Relaxed structures from a DFT study of P on O's site in MgAl2O4 (Fd-3m)

They can include metastable forms and reference structures, such as a clean host or a free molecule. Learned potentials proposed many of the starting structures, and made any amorphous part.

A periodic cell (Al24Mg12O47P, charge -1), relaxed in r2SCAN with forces of up to 0.19 eV/Å left:
84
Lattice="-8.0847 -4.0424 4.0424 -4.0424 4.0424 8.0847 -4.0424 8.0847 -4.0424" pbc="T T T"
Al -4.045 6.051 -1.996
Al -6.083 8.054 -1.981
O -5.946 6.147 -1.903
O -9.955 3.864 -0.18
O -4.131 6.165 -0.086
O -5.943 7.958 -0.084
Al -2.045 2.041 -0.02
Al -8.052 4.051 0.012
Al -6.015 6.046 -0.004
O -3.919 1.891 0.125
O -6.099 4.144 0.103
O -7.855 5.937 0.058
Mg -11.535 4.635 0.59
Mg -7.051 1.033 1.046
Mg -7.044 9.105 0.997
O -3.933 0.081 1.948
O -10.217 1.93 1.907
O -2.118 1.896 1.916
O -7.844 4.105 1.894
P -10.228 5.945 1.892
O -6.119 5.958 1.92
Al -10.113 0.019 2.011
Al -4.013 2.009 2.045
Al -5.997 4.044 1.998
Al -8.001 6.076 2.021
O -8.216 -0.094 2.098
O -5.898 2.153 2.11
O -4.1 3.932 2.14
O -12.304 3.865 2.169
O -8.157 8.051 2.153
Mg -9.161 3.184 2.963
Mg -5.05 7.071 3.074
Mg -5.098 -1.058 3.153
O -8.279 -1.881 3.846
O -10.027 -0.094 3.909
O -4.144 2.14 3.946
O -5.915 3.953 3.931
Al -8.105 0.043 4.02
Al -6.1 2.069 3.995
Al -4.007 4.029 4.047
O -8.149 6.22 3.974
O -9.971 8.051 3.965
Al -8.087 8.111 4.037
O -6.222 0.23 4.059
O -8.028 2.005 4.098
Al -12.113 4.05 4.072
Al -10.106 6.074 4.121
O -6.175 8.217 4.155
O -7.964 10.069 4.16
O -10.23 4.106 4.28
O -12.065 5.938 4.268
Mg -7.083 5.035 5.042
Mg -11.079 1.032 5.073
Mg -11.128 9.106 5.081
O -8.065 0.23 5.904
O -6.221 1.947 5.904
O -7.97 8.217 5.949
Al -6.083 0.077 6.045
Al -8.13 2.07 6.025
O -12.021 4.144 6.023
O -3.922 4.144 5.995
O -10.205 5.957 6.005
Al -14.105 8.055 6.042
Al -10.126 4.044 6.127
Al -12.128 6.047 6.109
O -5.99 6.187 6.135
O -10.015 2.152 6.227
O -8.194 3.954 6.209
O -14.027 6.147 6.177
O -12.208 7.958 6.181
Mg -8.975 -1.056 7.028
Mg -5.105 2.971 7.019
Mg -9.05 7.07 7.074
O -8.178 2.139 7.98
O -9.985 3.932 8.025
O -12.21 6.165 7.993
Al -10.08 2.01 8.112
Al -8.078 4.028 8.119
Al -14.12 6.051 8.079
O -10.177 0.081 8.192
O -12 1.891 8.206
O -6.13 4.144 8.202
O -10.209 1.897 10.007
Al -12.145 2.041 10.08

A periodic cell (Al24Mg12O47P, charge +1, atomic moments summing to 1.2 μB), relaxed in r2SCAN with forces of up to 0.20 eV/Å left:
84
Lattice="-8.0847 -4.0424 4.0424 -4.0424 4.0424 8.0847 -4.0424 8.0847 -4.0424" pbc="T T T"
Al -4.047 6.052 -1.981
Al -6.082 8.073 -1.976
O -5.963 6.156 -1.884
O -9.956 3.88 -0.165
O -4.131 6.172 -0.084
O -5.942 7.974 -0.076
Al -2.045 2.057 -0.011
Al -8.066 4.051 0.016
Al -6.025 6.066 0.011
O -3.916 1.894 0.12
O -6.149 4.167 0.136
O -7.935 5.973 0.143
Mg -11.688 4.483 0.437
Mg -7.047 1.017 1.021
Mg -7.056 9.107 1.007
P -10.319 5.841 1.806
O -3.92 0.096 1.919
O -10.223 1.921 1.902
O -2.128 1.905 1.923
O -7.932 4.179 1.934
O -6.094 5.971 1.936
Al -10.107 0.019 2.018
Al -4.023 2.017 2.038
Al -6.02 4.044 2.028
O -8.202 -0.089 2.108
O -5.933 2.139 2.129
O -4.127 3.925 2.143
Al -7.912 6.108 2.058
O -8.2 8.004 2.143
O -12.289 3.88 2.168
Mg -9.114 3.064 3.01
Mg -5.056 -1.028 3.056
Mg -5.005 7.101 3.065
O -8.258 -1.88 3.866
O -10.017 -0.089 3.922
O -5.938 3.942 3.942
O -8.191 6.211 3.933
O -9.982 8.004 3.925
Al -8.097 0.01 4.027
Al -6.082 2.039 4.005
O -4.156 2.135 3.955
Al -8.075 8.131 4.05
O -6.179 0.132 4.142
O -7.994 1.927 4.13
Al -4.027 4.037 4.051
Al -12.109 4.052 4.059
O -6.186 8.216 4.138
O -7.976 10.095 4.149
O -10.19 4.179 4.192
O -11.982 5.973 4.19
Al -10.066 6.108 4.212
Mg -7.078 5.056 5.046
Mg -11.103 1.017 5.077
Mg -11.118 9.107 5.069
O -7.982 0.132 5.945
O -6.22 1.944 5.905
O -7.987 8.216 5.939
Al -8.12 2.039 6.042
O -11.988 4.166 5.975
O -3.918 4.159 6.037
O -10.188 5.971 6.03
Al -14.1 8.073 6.043
Al -6.055 0.139 6.07
Al -10.097 4.044 6.105
Al -12.113 6.066 6.1
O -5.981 6.2 6.144
O -9.995 2.14 6.192
O -8.182 3.942 6.186
O -14.008 6.156 6.162
O -12.201 7.974 6.183
Mg -5.136 2.98 6.988
Mg -9.068 -1.027 7.069
Mg -9.059 7.101 7.12
O -8.169 2.135 7.969
O -9.981 3.925 7.997
O -12.209 6.172 7.994
Al -10.086 2.018 8.101
Al -8.073 4.037 8.097
Al -14.106 6.052 8.078
O -10.205 0.096 8.204
O -12.004 1.894 8.208
O -6.088 4.159 8.207
O -10.202 1.905 9.996
Al -12.136 2.057 10.079

A periodic cell (Al24Mg12O47P, charge +3), relaxed in r2SCAN with forces of up to 0.21 eV/Å left:
84
Lattice="-8.0847 -4.0424 4.0424 -4.0424 4.0424 8.0847 -4.0424 8.0847 -4.0424" pbc="T T T"
Al -4.077 6.053 -1.983
O -5.997 6.138 -1.86
O -9.963 3.889 -0.241
Al -8.106 4.072 -0.069
O -4.14 6.187 -0.082
O -5.984 7.972 -0.051
Al -2.033 2.06 0.011
Al -6.059 6.077 0.014
O -3.928 1.917 0.133
O -6.238 4.156 0.221
O -7.977 5.987 0.195
Mg -11.634 4.503 0.493
Mg -7.056 1.031 1.045
Mg -7.094 9.14 0.996
O -3.944 0.11 1.932
O -10.248 1.904 1.879
O -2.135 1.902 1.934
Al -10.104 -0.002 2.024
Al -4.013 2.02 2.043
Al -5.877 4.068 2.048
O -8.387 4.321 1.95
O -6.117 5.942 1.962
O -8.189 -0.079 2.14
Al -2.082 -0.01 2.062
O -5.972 2.192 2.144
O -4.079 3.936 2.147
Al -7.882 6.239 2.091
O -8.238 8.023 2.138
O -12.368 3.892 2.163
P -9.964 5.039 2.16
Mg -4.975 7.123 3.042
Mg -5.064 -1.026 3.054
Mg -9.082 2.799 3.052
O -10.178 4.327 3.739
O -8.206 -1.896 3.923
O -9.989 -0.079 3.94
O -4.176 2.162 3.945
O -5.964 3.972 3.912
O -9.991 8.021 3.89
Al -6.066 2.047 4.027
Al -12.197 4.073 4.02
O -8.161 6.267 3.967
Al -8.064 -0.035 4.065
Al -4.017 4.06 4.067
Al -8.061 8.172 4.067
O -6.178 8.218 4.123
O -7.981 10.098 4.148
O -6.15 0.099 4.194
O -7.949 1.88 4.18
O -11.935 5.988 4.152
Al -10.037 6.236 4.246
Mg -11.133 9.139 5.035
Mg -11.085 1.031 5.074
Mg -7.059 5.087 5.07
O -6.208 1.976 5.921
O -11.905 4.154 5.889
O -7.934 0.099 5.979
O -3.921 4.164 6.004
O -10.165 5.941 6.012
O -8.006 8.219 5.951
Al -6.069 0.178 6.059
Al -8.101 2.047 6.064
O -13.989 6.139 6.131
Al -12.116 6.074 6.068
O -12.178 7.97 6.144
O -9.985 2.193 6.158
O -8.217 3.972 6.165
O -5.952 6.201 6.177
Al -10.08 4.068 6.257
Mg -5.128 3.021 7
Mg -9.075 -1.026 7.063
Mg -9.085 7.123 7.154
O -8.184 2.161 7.953
O -12.21 6.186 7.985
Al -10.086 2.019 8.117
O -9.982 3.936 8.053
Al -8.061 4.059 8.112
Al -14.111 6.05 8.05
O -10.197 0.109 8.184
O -11.997 1.918 8.201
O -6.125 4.164 8.209
Al -10.067 -0.009 10.045
O -10.195 1.902 9.995
Al -12.118 2.061 10.096

A periodic cell (Al24Mg12O47P, atomic moments summing to 0.6 μB), relaxed in r2SCAN with forces of up to 0.16 eV/Å left:
84
Lattice="-8.0847 -4.0424 4.0424 -4.0424 4.0424 8.0847 -4.0424 8.0847 -4.0424" pbc="T T T"
Al -4.052 6.053 -1.989
Al -6.083 8.068 -1.978
O -5.967 6.155 -1.887
O -9.953 3.877 -0.174
O -4.135 6.172 -0.084
O -5.943 7.97 -0.076
Al -2.047 2.052 -0.019
Al -8.059 4.048 0.021
Al -6.032 6.065 0.013
O -3.918 1.893 0.123
O -6.13 4.168 0.113
O -7.932 5.957 0.137
Mg -11.608 4.569 0.517
Mg -7.05 1.03 1.036
Mg -7.061 9.098 1.01
O -3.925 0.09 1.934
O -10.226 1.928 1.899
O -2.121 1.902 1.917
O -7.863 4.129 1.923
P -10.267 5.892 1.858
O -6.105 5.963 1.934
Al -4.015 2.014 2.043
Al -5.998 4.041 2.011
O -8.216 -0.087 2.096
O -5.907 2.149 2.111
O -4.107 3.929 2.142
Al -7.955 6.064 2.086
O -8.184 7.999 2.148
O -12.298 3.877 2.171
Mg -9.147 3.135 2.978
Mg -5.078 -1.031 3.091
Mg -5.024 7.091 3.071
O -8.274 -1.875 3.85
O -10.029 -0.087 3.908
O -5.919 3.945 3.937
O -9.977 7.999 3.941
Al -8.107 0.033 4.018
Al -6.095 2.054 3.995
O -4.148 2.136 3.951
O -8.142 6.21 3.983
Al -8.086 8.123 4.039
O -6.207 0.196 4.074
O -8.018 1.976 4.106
Al -12.103 4.048 4.066
Al -4.014 4.031 4.053
O -6.185 8.221 4.14
O -7.975 10.08 4.15
O -11.988 5.957 4.192
Al -10.039 6.064 4.17
O -10.201 4.129 4.262
Mg -11.089 1.03 5.074
Mg -7.065 5.028 5.06
Mg -11.114 9.098 5.063
O -8.05 0.196 5.917
O -6.222 1.929 5.903
O -7.984 8.221 5.94
Al -6.094 0.075 6.031
Al -8.13 2.054 6.029
O -12.011 4.168 5.995
O -3.92 4.152 6.015
O -10.19 5.963 6.02
Al -14.102 8.068 6.041
Al -10.113 4.041 6.126
Al -12.111 6.065 6.093
O -5.987 6.196 6.137
O -10.013 2.149 6.218
O -8.188 3.945 6.205
O -14.011 6.155 6.157
O -12.201 7.969 6.182
Mg -9.034 -1.031 7.047
Mg -5.125 2.973 6.999
Mg -9.053 7.091 7.1
O -8.173 2.136 7.976
O -9.982 3.929 8.017
O -12.209 6.172 7.989
Al -10.081 2.014 8.11
Al -8.072 4.031 8.11
Al -14.114 6.053 8.073
O -10.191 0.09 8.2
O -12.001 1.894 8.207
O -6.11 4.152 8.205
O -10.208 1.902 10.003
Al -12.144 2.052 10.078
Al -14.157 4.063 10.094

A periodic cell (Al24Mg12O47P, charge +2, atomic moments summing to 0.6 μB), relaxed in r2SCAN with forces of up to 0.15 eV/Å left:
84
Lattice="-8.0847 -4.0424 4.0424 -4.0424 4.0424 8.0847 -4.0424 8.0847 -4.0424" pbc="T T T"
Al -4.051 6.058 -1.996
O -5.969 6.156 -1.87
O -9.926 3.864 -0.179
O -4.097 6.225 -0.105
O -5.958 7.986 -0.074
Al -2.048 2.054 0.006
Al -8.044 4.054 0.009
Al -6.023 6.072 0.015
O -3.931 1.89 0.133
O -6.126 4.172 0.137
O -7.942 5.969 0.165
Mg -11.661 4.467 0.398
Mg -7.085 9.097 1.021
Mg -7.058 1.027 1.076
O -3.936 0.091 1.939
O -10.217 1.915 1.889
O -2.146 1.898 1.928
O -7.895 4.168 1.932
O -6.077 5.983 1.938
Al -10.104 0.011 2.027
Al -6.001 4.048 2.04
O -8.201 -0.091 2.143
Al -2.072 -0.014 2.056
Al -4.03 2.02 2.056
O -12.352 3.894 2.117
P -10.301 5.502 2.076
Al -7.895 6.105 2.065
O -8.241 7.973 2.139
O -5.934 2.139 2.162
O -4.125 3.93 2.159
Mg -9.038 2.993 2.948
Mg -4.964 7.116 3.039
Mg -5.061 -1.034 3.08
O -10.231 4.484 3.553
O -8.242 -1.889 3.91
O -10.02 -0.091 3.941
O -9.98 8.067 3.946
Al -6.077 2.034 4.035
O -4.164 2.138 3.976
O -5.941 3.949 3.961
Al -12.176 4.101 3.988
O -8.19 6.243 3.955
Al -8.047 8.152 4.043
Al -8.102 -0.013 4.061
O -7.998 1.915 4.149
Al -4.036 4.042 4.07
O -6.163 8.212 4.125
O -7.961 10.098 4.138
O -6.187 0.082 4.203
O -11.994 6.024 4.211
Al -10.061 6.271 4.258
Mg -11.116 1.028 5.078
Mg -7.074 5.076 5.059
Mg -11.143 9.148 5.081
O -6.235 1.939 5.92
O -11.888 4.148 5.876
O -7.981 8.222 5.935
O -7.989 0.124 5.977
O -10.158 5.924 6.013
Al -14.093 8.064 6.046
Al -6.09 0.119 6.091
Al -8.128 2.038 6.05
O -3.912 4.16 6.064
Al -12.121 6.074 6.087
O -10.011 2.184 6.182
O -8.237 3.96 6.164
O -13.997 6.129 6.158
O -5.973 6.199 6.169
O -12.179 7.965 6.181
Al -10.093 4.062 6.297
Mg -5.147 2.978 6.994
Mg -9.102 -1.023 7.071
Mg -9.043 7.107 7.125
O -8.191 2.15 7.963
O -12.182 6.146 7.976
Al -10.091 2.002 8.137
O -9.988 3.923 8.082
Al -8.065 4.041 8.127
Al -14.089 6.045 8.071
O -10.213 0.1 8.215
O -12 1.906 8.224
O -6.132 4.15 8.195
O -10.197 1.894 10.018
Al -12.133 2.057 10.104

A periodic cell (Al24Mg12O47P, charge +2, atomic moments summing to 1.9 μB), relaxed in r2SCAN with forces of up to 0.19 eV/Å left:
84
Lattice="-8.0847 -4.0424 4.0424 -4.0424 4.0424 8.0847 -4.0424 8.0847 -4.0424" pbc="T T T"
Al -4.029 6.051 -1.982
Al -6.069 8.099 -1.97
O -5.926 6.188 -1.898
O -9.97 3.941 -0.093
O -4.111 6.188 -0.099
O -5.918 7.988 -0.081
Al -2.039 2.065 0.006
Al -8.043 4.059 0.026
Al -6.002 6.074 0.003
O -3.901 1.887 0.124
O -6.132 4.177 0.134
O -7.917 5.979 0.14
Mg -11.855 4.338 0.269
Mg -7.047 1.02 1.028
Mg -7.051 9.106 1.02
P -10.39 5.738 1.735
O -3.9 0.098 1.917
O -10.226 1.909 1.899
O -2.118 1.913 1.93
O -7.921 4.186 1.935
O -6.068 5.976 1.931
Al -4.014 2.019 2.044
Al -5.999 4.045 2.028
Al -7.872 6.087 2.032
O -8.205 -0.095 2.11
O -5.924 2.144 2.127
O -4.115 3.924 2.147
O -8.248 7.959 2.109
O -12.216 3.941 2.154
Mg -9.116 3.067 3.008
Mg -5.039 -1.015 3.052
Mg -4.991 7.097 3.08
O -8.21 -1.881 3.915
O -10.015 -0.095 3.92
O -5.933 3.948 3.946
O -8.239 6.185 3.885
O -10.016 7.959 3.876
Al -8.104 0.025 4.021
Al -6.089 2.045 3.991
O -4.156 2.137 3.968
Al -8.095 8.115 4.03
O -6.188 0.128 4.131
O -8.005 1.929 4.12
Al -4.023 4.038 4.053
Al -12.099 4.059 4.081
O -6.209 8.208 4.124
O -7.989 10.115 4.135
O -10.189 4.185 4.203
O -11.985 5.98 4.207
Al -10.092 6.087 4.252
Mg -7.084 5.067 5.04
Mg -11.097 1.02 5.078
Mg -11.104 9.106 5.074
O -7.994 0.128 5.937
O -6.247 1.932 5.878
O -8.001 8.208 5.915
Al -6.096 0.145 6.028
Al -8.134 2.045 6.036
O -11.99 4.177 5.992
Al -10.096 4.045 6.125
O -3.913 4.165 6.094
O -10.193 5.976 6.056
Al -12.121 6.074 6.122
Al -14.094 8.099 6.055
Al -6.069 8.089 6.056
O -9.998 2.144 6.201
O -8.178 3.948 6.192
O -14.022 6.188 6.198
O -5.962 6.188 6.162
O -12.206 7.987 6.206
Mg -5.185 2.953 6.94
Mg -9.073 -1.015 7.085
Mg -9.045 7.097 7.134
O -8.157 2.137 7.969
O -9.978 3.924 8.009
O -12.223 6.188 8.013
Al -10.081 2.019 8.111
Al -8.072 4.038 8.102
Al -14.107 6.051 8.095
O -10.207 0.098 8.225
O -12.001 1.887 8.224
O -6.031 4.165 8.212
O -10.194 1.913 10.007
Al -12.119 2.065 10.086

A periodic cell (Al24Mg12O47P, charge +3), relaxed in r2SCAN with forces of up to 0.28 eV/Å left:
84
Lattice="-8.0847 -4.0424 4.0424 -4.0424 4.0424 8.0847 -4.0424 8.0847 -4.0424" pbc="T T T"
Al -6.06 8.046 -1.957
Al -4.054 5.994 -1.944
O -5.966 6.125 -1.879
O -9.975 3.923 -0.059
O -4.126 6.134 -0.061
O -5.926 7.969 -0.075
Al -2.087 2.05 0.046
Al -6.027 6.053 0.019
O -3.92 1.892 0.134
Al -8.085 4.061 0.052
O -6.174 4.168 0.159
O -7.96 5.984 0.177
Mg -11.813 4.207 0.353
Mg -7.028 1.022 1.015
Mg -7.023 9.105 1.022
P -11.308 6.36 1.618
O -3.902 0.089 1.913
O -10.227 1.86 1.927
O -2.146 1.898 1.936
O -6.086 5.963 1.947
Al -6.021 4.057 2.034
O -7.966 4.206 1.957
Al -7.888 6.074 2.028
O -8.179 -0.119 2.106
Al -4.036 2.013 2.06
O -5.94 2.165 2.136
O -8.189 7.958 2.105
O -12.244 3.805 2.179
O -4.117 3.919 2.159
Mg -9.158 3.091 2.995
Mg -5.036 -1.014 3.062
Mg -4.992 7.09 3.058
O -10.015 7.943 3.836
O -9.943 -0.132 3.946
Al -8.078 0.147 3.918
O -8.281 6.169 3.858
Al -6.074 2.088 3.991
O -4.15 2.15 3.994
O -5.931 3.963 3.974
Al -8.089 8.102 4.035
O -7.956 -1.853 4.068
O -6.176 0.226 4.065
Al -12.102 4.032 4.066
Al -4.021 4.048 4.051
O -6.203 8.166 4.148
O -7.999 10.074 4.139
O -8.031 1.96 4.169
O -10.2 4.217 4.183
O -11.985 5.983 4.257
Al -10.105 6.094 4.281
Mg -7.066 5.126 5.047
Mg -11.081 0.996 5.088
Mg -11.115 9.069 5.063
O -7.96 -0.12 5.9
O -6.273 1.899 5.898
O -7.99 8.15 5.93
Al -5.938 0.133 5.964
Al -8.107 2.177 6.046
O -11.981 4.159 5.988
Al -10.107 4.057 6.118
O -3.902 4.188 6.145
O -10.196 5.973 6.076
Al -14.089 8.092 6.106
Al -6.064 8.066 6.058
O -9.951 2.126 6.188
O -8.164 4.008 6.201
Al -12.125 6.066 6.152
O -14.023 6.172 6.214
O -5.871 6.155 6.248
O -12.214 7.981 6.225
Mg -5.189 2.953 6.937
Mg -9.187 -1.096 7.205
Mg -9.084 7.105 7.161
O -8.133 2.129 7.94
O -9.973 3.909 8.004
O -12.23 6.169 8.032
Al -10.063 2.012 8.106
Al -8.088 4.047 8.119
Al -14.102 6.034 8.114
O -11.992 1.888 8.209
O -5.991 4.184 8.228
O -10.219 0.108 8.257
O -10.18 1.921 10.003
Al -12.063 2.048 10.044

A periodic cell (Al52Mg26O103P, charge -1), relaxed in r2SCAN:
182
Lattice="12.1271 4.0424 0 4.0424 0 12.1271 0 -12.1271 4.0424" pbc="T T T"
Mg 9.072 1 0.998
O 1.896 -2.108 1.891
O 9.989 -2.115 1.897
O 4.264 0.044 1.875
O 12.221 0.131 1.889
Al 2.022 -4.001 2.008
Al 8.09 -2.02 2.027
Al 6.099 -0.017 2
Al 12.091 2.007 2.038
O 3.931 -4.126 2.121
O 6.205 -1.924 2.133
O 7.987 -0.115 2.14
O 10.16 2.099 2.145
Mg 7.067 -5.034 3.024
Mg 11.081 -0.968 3.013
Mg 2.983 -0.895 2.986
O 11.925 -5.925 3.835
O 6.188 -8.191 3.926
O 3.921 -5.911 3.929
O 2.122 -4.108 3.916
O 10.188 -4.123 3.9
O 7.977 -1.905 3.942
O 6.182 -0.104 3.933
Al 8.087 -8.08 4.023
Al 1.992 -6.003 4.014
Al 10.074 -6.031 4.008
Al 4.033 -4.002 4.027
Al 12.118 -4.005 4.028
Al 6.055 -2.004 4.035
O 11.979 2.116 3.95
O 4.265 -10.241 4.077
O 10.02 -7.973 4.135
O 1.877 -7.843 4.074
O 8.189 -6.171 4.133
O 5.948 -3.913 4.144
O 4.136 -2.091 4.133
O 12.207 -2.053 4.123
Al 8.074 0.005 4.056
Al 10.077 2.023 4.055
O 9.971 0.121 4.168
O 8.169 1.919 4.169
O 1.873 0.042 4.268
Mg 0.611 -11.509 4.651
Mg 5.062 -7.045 5.024
Mg 9.107 -3.018 5.056
Mg 5.065 1.003 5.075
Mg 13.132 1.033 5.057
P 1.904 -10.209 5.95
O 6.004 -10.218 5.94
O 8.186 -7.973 5.934
O 9.993 -6.174 5.935
O 1.896 -6.11 5.937
O 4.153 -3.915 5.943
O 12.16 -3.806 5.915
O 5.949 -2.121 5.948
Al 12.098 -1.969 6.034
O 8.172 0.124 5.968
O 9.967 1.919 5.97
Al 4.125 -10.1 6.059
Al 10.066 -8.1 6.082
Al 2.017 -7.987 6.057
Al 8.093 -6.055 6.052
Al 6.066 -4.034 6.051
Al 4.036 -2.009 6.051
Al 10.083 0.02 6.077
Al 14.123 4.022 6.104
O 11.916 -8.273 6.194
O 3.99 -8.126 6.201
O 6.184 -5.941 6.158
O 7.979 -4.149 6.154
O 2.132 -1.933 6.201
O 10.189 -1.868 6.17
O 3.927 -0.11 6.194
O 11.998 -0.078 6.174
Mg 11.227 -5.098 7.019
Mg 7.071 -9.078 7.083
Mg 3.044 -5.045 7.068
Mg 7.076 -1.02 7.078
O 3.989 -9.957 8.032
O 10.175 -8.208 7.994
O 2.162 -8.129 8.029
O 7.981 -5.956 7.96
O 6.19 -4.151 7.955
O 3.934 -1.917 7.982
O 12.011 -1.892 7.965
O 10.206 -0.1 7.982
Al 4.05 -8.067 8.09
Al 12.11 -8.085 8.111
Al 6.073 -6.053 8.081
Al 8.113 -4.053 8.061
Al 10.114 -2.032 8.066
Al 4.038 -0.009 8.09
Al 12.115 0.002 8.078
Al 14.147 2 8.076
Al 2.015 -10.102 8.172
O 5.975 -7.949 8.213
O 4.171 -6.139 8.207
O 10.027 -3.957 8.163
O 8.21 -2.148 8.173
O 5.947 0.108 8.189
O 14.034 0.097 8.187
O 12.233 1.906 8.185
O 12.16 -6.2 8.313
Mg 9.088 -7.062 9.109
Mg 5.056 -3.055 9.07
Mg 13.115 -3.015 9.105
Mg 9.094 1.024 9.102
O 4.166 -7.945 10.016
O 5.964 -6.149 10.005
O 8.207 -3.947 9.972
O 10.005 -2.151 9.971
O 4.145 0.106 10.02
O 12.232 0.104 9.984
O 14.015 1.885 9.967
Al 8.066 -10.092 10.119
Al 6.065 -8.066 10.118
O 12.208 -7.994 10.065
O 14.024 -6.18 10.052
Al 12.094 -6.082 10.149
Al 4.048 -6.049 10.107
Al 10.11 -4.056 10.089
Al 8.098 -2.038 10.081
Al 6.089 -0.021 10.069
Al 14.136 -0.013 10.092
Al 12.12 2.021 10.082
O 6.167 -9.983 10.237
O 7.969 -8.181 10.24
O 12.009 -4.152 10.23
O 3.923 -4.136 10.212
O 6.192 -1.95 10.162
O 14.254 -1.902 10.217
O 7.997 -0.135 10.181
O 10.241 2.139 10.188
O 10.182 -5.954 10.256
Mg 3.038 -9.075 11.117
Mg 11.077 -9.105 11.148
Mg 7.087 -5.037 11.12
Mg 11.123 -1.034 11.086
Mg 15.097 2.986 11.052
O 6.196 -0.191 11.918
O 7.965 -9.988 12.031
O 6.161 -8.184 12.031
O 14.258 -8.213 12.043
O 3.929 -5.933 12.016
O 11.989 -5.942 12.038
O 10.204 -4.14 12.022
O 7.996 -1.933 11.983
O 14.251 -0.096 12.006
O 12.039 2.139 11.992
Al 6.059 -10.095 12.141
Al 10.081 -6.049 12.148
Al 4.031 -4.025 12.115
Al 12.113 -4.029 12.126
Al 6.084 -2.038 12.089
Al 14.144 -2.012 12.121
Al 8.109 -0.002 12.114
Al 10.143 2.006 12.1
O 4.143 -10.221 12.233
Al 8.065 -8.08 12.161
O 5.941 -3.914 12.217
O 14.029 -3.916 12.222
O 4.138 -2.086 12.22
O 12.237 -2.122 12.232
O 10.059 0.095 12.212
O 9.972 -7.967 12.262
O 8.175 -6.167 12.261
Mg 13.117 -7.073 13.116
Mg 5.055 -7.045 13.145
Mg 9.101 -3.008 13.143
O 5.943 -10.22 14.038
O 12.231 -3.92 14.03
Al 4.016 -10.076 14.114
O 8.164 -7.979 14.077
O 9.979 -6.167 14.055
Al 14.138 -4.028 14.128
O 3.909 -8.166 14.224
O 12.021 -8.19 14.247
Al 10.085 -8.083 14.16
Al 8.065 -6.054 14.164
O 6.164 -5.892 14.233
O 14.215 -5.931 14.206
Mg 7.021 -9.134 15.268
